Computed values

- MgCo7B16O32 (C2, No. 5): r²SCAN+U largest site-resolved magnetic moment 2.63 μB, magnetic polarization J 0.08 T, energy gain of the FM state over the most stable alternative spin configuration -5 meV per magnetic atom
- CeAg3Te3 (R-3): r²SCAN+rVV10 (remark: the magnetic order is undecided) largest site-resolved magnetic moment 1.06 μB, magnetic polarization J 0.00 T
- LaCu3Cr4O12 (Im-3): r²SCANh largest site-resolved magnetic moment 2.28 μB, magnetic polarization J 0.00 T, energy gain of the FM state over the most stable alternative spin configuration -83 meV per magnetic atom; vs expt.: ordered moment = 1.6 μB (for Cr, 5 K, neutron powder diffraction)
- LaCoAsH (P4/nmm, No. 129): DFT-r2SCAN largest site-resolved magnetic moment 1.23 μB, magnetic polarization J 0.00 T, magnitude of the spin polarization at the Fermi level 0.00 %, energy gain of the FM state over the most stable alternative spin configuration -7 meV per magnetic atom
- Ba7GaTa16O48 (Cm, No. 8): B3LYP (remark: the magnetic order is undecided) largest site-resolved magnetic moment 0.21 μB, magnetic polarization J 0.01 T
- TiVO3 (R3c, No. 161): r²SCAN+U+rVV10 largest site-resolved magnetic moment 1.94 μB, magnetic polarization J 0.00 T, energy gain of the FM state over the most stable alternative spin configuration -64 meV per magnetic atom
- MgNb3O8 (Cm): DFT-r2SCAN largest site-resolved magnetic moment 0.17 μB, magnetic polarization J 0.00 T, energy gain of the FM state over the most stable alternative spin configuration -21 meV per magnetic atom
- Hg8Cd7NbTe8S8 (P1, No. 1): r²SCAN+rVV10 (remark: the magnetic order is undecided) largest site-resolved magnetic moment 1.15 μB, magnetic polarization J 0.00 T, magnitude of the spin polarization at the Fermi level 0.00 %, energy gain of the FM state over the most stable alternative spin configuration -1 meV per magnetic atom
- TaNb2O6 (P42/mnm, No. 136): DFT-HSE06 largest site-resolved magnetic moment 0.19 μB, magnetic polarization J 0.11 T
- GdAlF6 (Fm-3m, No. 225): DFT-r2SCAN (remark: the magnetic order is undecided) largest site-resolved magnetic moment 6.85 μB, magnetic polarization J 0.63 T, energy gain of the FM state over the most stable alternative spin configuration 0.0 meV per magnetic atom
- Ba3CoN3 (P63/m, No. 176): DFT-r2SCAN largest site-resolved magnetic moment 1.99 μB, magnetic polarization J 0.00 T, magnitude of the spin polarization at the Fermi level 0.00 %, energy gain of the FM state over the most stable alternative spin configuration -57 meV per magnetic atom
- LiBa3Ir2O9 (P63/mmc, No. 194): DFT-r2SCAN (remark: the magnetic order is undecided) largest site-resolved magnetic moment 0.79 μB, magnetic polarization J 0.00 T
- monoclinic VTe2 (C2/m, No. 12): r²SCAN+rVV10 (remark: the magnetic order is undecided) largest site-resolved magnetic moment 1.78 μB, magnetic polarization J 0.22 T, magnitude of the spin polarization at the Fermi level 50 %, energy gain of the FM state over the most stable alternative spin configuration 3 meV per magnetic atom
- Co3Pd5 (Cmmm, No. 65): r²SCAN+rVV10 largest site-resolved magnetic moment 2.20 μB, magnetic polarization J 0.83 T, magnitude of the spin polarization at the Fermi level 61 %, energy gain of the FM state over the most stable alternative spin configuration 48 meV per magnetic atom
- Cu3Ir4O12 (Im-3, No. 204): DFT-r2SCAN (remark: the magnetic order is undecided) largest site-resolved magnetic moment 0.43 μB, magnetic polarization J 0.30 T, magnitude of the spin polarization at the Fermi level 10 %, energy gain of the FM state over the most stable alternative spin configuration 0.0 meV per magnetic atom
- BaIrO3 (C2/c, No. 15): r²SCAN+rVV10 (remark: the magnetic order is undecided) largest site-resolved magnetic moment 0.63 μB, magnetic polarization J 0.17 T, magnitude of the spin polarization at the Fermi level 74 %, energy gain of the FM state over the most stable alternative spin configuration 3 meV per magnetic atom; vs expt.: BaIrO3 (9R, C2/m): saturation moment per atom = 0.006 μB (single crystal, weak ferromagnetism, approximate, below Tc)